Experiment gives Pd1 S2 (Pbca) a volume of 18.99 Å³/atom (diffraction).
Task: estimate the vdW-DF-cx result for Pd1 S2 [P$\bar{3}$m1].
Answer: volume 16.7 Å³ per atom

Task: estimate the r2SCAN+U result for F1 Mn1 O1 [P2$_1$/c].
Answer: volume 11.6 Å³ per atom

Task: estimate the r2SCAN+rVV10 result for As1 K1 Te2 [R$\bar{3}$m].
Answer: volume 31.7 Å³ per atom

Q: What does PBE give for B2 Be1 C1 Mg1 [Pnma]?
A: The volume is 9.0 Å³ per atom.